rhombohedral GeBi2Te4 in R-3m, nanosheet, 2 layers thick
functional: r²SCAN
theoretical E_gap: 0.84 eV
measured: bulk GeBi2Te4 (trigonal, R-3m): band gap 0.19 eV

PdAu2, (001)-oriented slab, around 12 angstroms thick, outermost gold swapped out for silver
functional: PBE
theoretical E_gap: 0.00 eV

monoclinic CdSbS2Br in C2/m
functional: HSE06@PBE
theoretical E_gap: 2.32 eV

orthorhombic titania (TiO2) in Pnma, (001) slab, 18.0 Å thick film
functional: PBE
theoretical E_gap: 2.64 eV
measured: bulk TiO2 (I41/amd): band gap 3.4 eV

zinc-blende ZnS
functional: PBE0@PBE
theoretical E_gap: 4.15 eV
measured: band gap 3.7 eV (295 K, optical transmission)

tetragonal Pb2MgMoO6 in I4/m
functional: HSE06
theoretical E_gap: 2.27 eV

monoclinic Ta2NbVO10 in Pm
functional: HSE06
theoretical E_gap: 2.95 eV

rhombohedral yttrium orthoaluminate (YAlO3) in R-3c
functional: HSE06@PBE
theoretical E_gap: 7.05 eV

rhombohedral HgZnTe2 (11-20) surface in R3m, 6.7 Å thick film
functional: HSE06
theoretical E_gap: 1.83 eV

GaN, (10-10) film, about 14 Å thick, with B for the outermost Ga
functional: r²SCAN
theoretical E_gap: 2.26 eV

HfSnO4 in P21/c
functional: r²SCAN
theoretical E_gap: 3.33 eV

MnP-type palladium monogermanide (010) surface, 3.6 Å thick film
functional: PBEsol
theoretical E_gap: 0.00 eV